PBE run on Ti2Hf2CN3 (R3m), +2% biaxial strain in the (0001) plane, other dimensions held finished: density of states within about 0.2 eV of the Fermi level = 0.393 states/eV per atom, energy relative to the unstrained cell = 15.64 meV/atom, mean in-plane stress, positive in tension = 11.30 GPa
r2SCAN run on lead metastannate (P4mm) finished: volume = 13.6 Å³ per atom; vs experiment: PbSnO3 (Fd-3m): volume = 15.39 Å³/atom (diffraction)
MACE-MPA-0 (machine-learned potential) run on Zn2SeTe (R-3m) (remark: without LO-TO splitting) finished: highest zone-center phonon = 152 cm⁻¹
PBEsol run on ZnBa2N2 (I4/mmm), -3% biaxial strain in the (100) plane, other dimensions held (remark: without LO-TO splitting) finished: highest zone-center phonon = 683 cm⁻¹
MACE-MPA-0 (machine-learned potential) run on vanadium disilicide (I4/mmm) finished: energy relative to the P6422 structure = 58.75 meV/atom
PBE run on 2H-silver gallium oxide, -3.6% biaxial strain in the (0001) plane finished: electron effective mass = 0.30 electron masses
PBE+D3(BJ) run on CdSnO2 (P2_1/m) finished: density = 6.354 g/cm³, mean distance to the nearest neighbour = 2.137 Å, lattice constant a = 5.091 Å, lattice constant b = 3.518 Å, lattice constant c = 7.799 Å, β of the conventional cell = 100.1 °
HSEsol run on ordered SnS0.5Se0.5 (Pmn2_1), +1% biaxial strain in the (010) plane finished: computed band gap = 1.14 eV